With r²SCAN+rVV10, we obtain for SrCdO₂ (P3₁21) a cell volume per atom of 18 Å³ per atom. Calculations on Cd₂Sn₃O₈ (C2/m) (under 4.5 GPa) with r²SCAN+D3(BJ) yield a mean electronic dielectric constant ε∞ of 3.947 and a mean long-wavelength refractive index of 1.987. Calculations on NiCuSb₂ (P3̄m1) (biaxially strained by +2% in the (112̄0) plane) with HSE yield a cell volume per atom of 19 Å³ per atom. In experiments on unstrained NiCuSb2 (P-3m1), the volume is 18.26 Å³/atom (diffraction). With r²SCAN, we obtain for TaCu₂Al (P4/mmm) a cell volume per atom of 14 Å³ per atom. With r²SCAN, we obtain for Mg₂PbSnSe₄ (Pmm2) (remark: without LO-TO splitting) a maximum zone-center phonon frequency (no LO-TO splitting) of 227 cm-1. Calculations on WTiMo₂Te₈ (Pmm2) (under 1.5 GPa) with rVV10 yield a cell volume per atom of 26 Å³ per atom. Calculations on MoRu4Co (R3) with HSE yield a C33 of 369.8 GPa, a C44 of 151.3 GPa, a Voigt-Reuss-Hill Poisson ratio ν_VRH of 0.297, an aggregate compressional wave velocity VP of 6.444 km s⁻¹, a transverse wave speed cT in a polycrystalline solid of 3.462 km s⁻¹ and an elastic-constant Debye temperature TD of 488.6 K. With MACE-MPA-0+D3(BJ) (machine-learned potential), we obtain for Y2ScAlS6 (R3) a cell volume per atom of 21 Å³ per atom. Calculations on CdHfZn (I4mm) with HSE yield a lowest Γ-point phonon frequency excluding acoustic modes (imaginary reported as negative) of 92.89 cm-1. Calculations on RaTe₃ (P4̄2₁m) with HSE yield a computed electronic band gap of 1.3 eV. Calculations on KSrSCl (R3m) with RS-DDH yield a computed smallest valence-to-conduction band gap at the same k-point of 5.314 eV. Calculations on Lu2Sc4TaO12 (P1) with HSE yield a cell volume per atom of 12 Å³ per atom. With PET-OMat-S (machine-learned potential), we obtain for SrAuZn₂Ge (I4mm) a lowest Γ-point phonon frequency excluding acoustic modes (imaginary reported as negative) of 64.04 cm-1. Calculations on BaSr₂Zr₃O₉ (P4/mmm) with GGA-PBEsol yield a lowest Γ-point phonon frequency excluding acoustic modes (imaginary reported as negative) of -70.91 cm-1, a mean electronic dielectric constant ε∞ of 4.737, a mean long-wavelength refractive index of 2.176 and a ne − no of -0.001. With G0W0+BSE, we obtain for cubic double perovskite Sr₂AlNbO₆ an electron–hole binding energy of the lowest direct excitonic state of 0.959 eV, a reflectivity R(λ = 589 nm) of 11.72 % and a RI at 589 nm of 2.041. Calculations on PbZnHg₂S₄ (I4̄2m) with GGA-PBEsol yield a formation energy of -0.4 eV per atom.